First-principles data

* Ag<sub>3</sub>Au<sub>2</sub>, thin film exposing the (100) face, ~10 Å thick: DFT-HSE06 (remark: doubtful) DOS within ~0.2 eV of E<sub>F</sub> 0.219 states/eV per atom
* TaBa<sub>2</sub>S<sub>2</sub>Se<sub>2</sub>(100) surface (space group I4/mmm, No. 139), t<sub>film</sub> = 7.2 Å: DFT-HSE06 (remark: doubtful) work function φ 3.04 eV
* Ti6PdSn (space group Pm-3), neutral Sn-on-Ti antisite, 32-atom cell, from the pure elements: DFT-r2SCAN ΔE<sub>f</sub> 0.16 eV
* Li2ZnHfS4 (space group P-42m): DFT-PBEsol D<sub>calc</sub> 3.824 g cm⁻³, mean distance to the closest neighbouring atom 2.365 Å, lattice constant a 5.426 Å, c lattice constant 5.693 Å, avg. distance from Li to its 4 NNs 2.415 Å
* D022 Al<sub>3</sub>Ta: HSE12s DOS within ~0.4 eV of E<sub>F</sub> 0.133 states/eV per atom
* Ca6GaAl (space group I4/mmm), (100) surface, 10.5 Å film: vdW-DF3-opt1 work function φ 3.04 eV
* V<sub>2</sub>Sr<sub>2</sub>O<sub>7</sub>(110) surface (space group C2/m, No. 12), t<sub>film</sub> = 5.9 Å: DFT-r2SCAN ionisation energy 6.27 eV
* GaAgMg<sub>2</sub>S<sub>4</sub> (space group I-42m, No. 121): DFT-PBEsol volume 21.7 Å3/atom
* Cr<sub>2</sub>CaO<sub>6</sub> (space group C2/m, No. 12): DFT-r2SCAN formation energy from the elements -2.24 eV/atom
* ordered Mg<sub>0.5</sub>Zn<sub>0.5</sub>O (space group P3m1, No. 156), point defect Sn<sub>Zn</sub>, substituted fraction x = 1/9: r²SCAN+D3(BJ) (remark: doubtful: it includes the strain energy of another functional's geometry) substitution energy 2.20 eV
* Sn<sub>2</sub>AlPt<sub>9</sub> (space group P4/mmm, No. 123), point defect V<sub>Sn</sub><sup>0</sup>, 24 atoms per supercell: HISS DOS within ~0.4 eV of E<sub>F</sub> 0.474 states/eV per atom
* Pt2SSe3 (space group Cm), sheet, 2 layers: HSE06+D3(BJ) calculated band gap E<sub>g</sub> 1.05 eV
* W<sub>2</sub>Sc<sub>2</sub>C<sub>3</sub>(001) surface (space group C2/m, No. 12), t<sub>film</sub> = 10.3 Å: vdW-DF3-opt1 DOS within ~0.2 eV of E<sub>F</sub> 0.656 states/eV per atom
* Ga<sub>5</sub>PtSc<sub>3</sub>(10-10) surface (space group P-62m, No. 189), t<sub>film</sub> = 5.7 Å: HSEsol work function φ 4.01 eV
* Ag<sub>5</sub>Zn<sub>3</sub>La<sub>2</sub> (space group C2, No. 5): DFT-PBEsol DOS within ~0.4 eV of E<sub>F</sub> 0.633 states/eV per atom
* AmI<sub>2</sub>(001) surface (space group P2<sub>1</sub>/c, No. 14), t<sub>film</sub> = 11.4 Å: DFT-r2SCAN maximum atom-resolved spin moment 6.918 μ_B
* VTi<sub>4</sub>Ge<sub>3</sub>(101) surface (space group I4/mcm, No. 140), t<sub>film</sub> = 4.4 Å: DFT-r2SCAN DOS within ~0.2 eV of E<sub>F</sub> 1.105 states/eV per atom
* SrHN (space group Cmcm), (110) surface, 12.0 Å film: DFT-r2SCAN electron affinity 1.43 eV
* SnIr<sub>2</sub>LaGe (space group Cmme, No. 67), point defect Pt<sub>Ir</sub> (5-fold site), substituted fraction x = 1/12: r²SCAN+rVV10 substitution energy -0.78 eV
* TaH<sub>2</sub>, thin film exposing the (111) face, approximately 10 Å thick, with Cl on the outermost H sites: DFT-r2SCAN work function φ 3.62 eV
* cotunnite HfO<sub>2</sub>, point defect Re<sub>Hf</sub>, substituted fraction x = 1/8: DFT-HSE06 calculated width of the largest electronic gap close to E<sub>F</sub> 2.614 eV, calculated gap between the highest occupied and lowest unoccupied levels 2.614 eV, total spin moment per cell 3 μ_B [lab value: undoped HfO2 (phase not stated): band gap 5.93 eV]
* EuGe2-type BaSi<sub>2</sub>, point defect Ba<sub>Si</sub><sup>0</sup>, 54 atoms per supercell: DFT-HSE06 DOS within ~0.4 eV of E<sub>F</sub> 0.264 states/eV per atom
* VInO<sub>4</sub>-V, point defect Ru<sub>In</sub>, substituted fraction x = 1/8: PBEsol+DMFT largest long-lived d-shell local moment in the paramagnetic state 0.888 μ_B, max. instantaneous d moment 1.505 μ_B
* TiNiSi (space group P-62m), Ge substituting for Si (next to 3 Ni and 6 Ti), 1 in 9: DFT-PBEsol substitution energy 0.43 eV
* SiGe (space group P21/m), As substituting for Ge (next to 1 Ge and 3 Si), 6.25% As: TASK calculated width of the largest electronic gap close to E<sub>F</sub> 0.901 eV, calculated gap between the highest occupied and lowest unoccupied levels 0.000 eV [lab value: Si0.5Ge0.5 (alloy, amorphous): optical gap 1.45 eV (film, hydrogenated a-Si,Ge:H, about 50 at.% Ge, glow discharge, Tauc plot)]
* 4H-SnS<sub>2</sub>: DD-RSH-CAM calculated width of the largest electronic gap close to E<sub>F</sub> 2.498 eV, calculated gap between the highest occupied and lowest unoccupied levels 2.498 eV [lab value: band gap 2.22 eV (4-layer polytype, optical absorption)]
* Rb<sub>3</sub>BAs<sub>2</sub>(110) surface (space group C2/c, No. 15), t<sub>film</sub> = 6.5 Å: HISS ionisation energy 3.05 eV
* SrAu2AgGe (space group Imm2), (100) surface, 8.8 Å film: DFT-PBEsol γ<sub>surf</sub> 0.88 J m-2
* MgBa<sub>3</sub>O (space group Pm-3m, No. 221), point defect S<sub>O</sub>, substituted fraction x = 1/8: r²SCAN+SOC DOS within ~0.4 eV of E<sub>F</sub> 0.896 states/eV per atom
* RuB<sub>2</sub>, thin film exposing the (100) face, approximately 10 Å thick, with Fe on the outermost Ru sites: DFT-HSE06 DOS within ~0.2 eV of E<sub>F</sub> 0.231 states/eV per atom
* CdI2-type HfSe<sub>2</sub>, ultrathin sheet, 2 ML: DFT (LDA) calculated band gap E<sub>g</sub> 0.44 eV [lab value: HfSe2 (P-3m1): band gap 1.13 eV (n-type)]
* ordered Hf<sub>0.25</sub>Zr<sub>0.75</sub>Se<sub>2</sub> (space group R-3m, No. 166), ultrathin sheet, 3 ML: SevenNet-l3i5+D3(BJ) (machine-learned potential) cleavage energy E<sub>cl</sub> 0.43 J m-2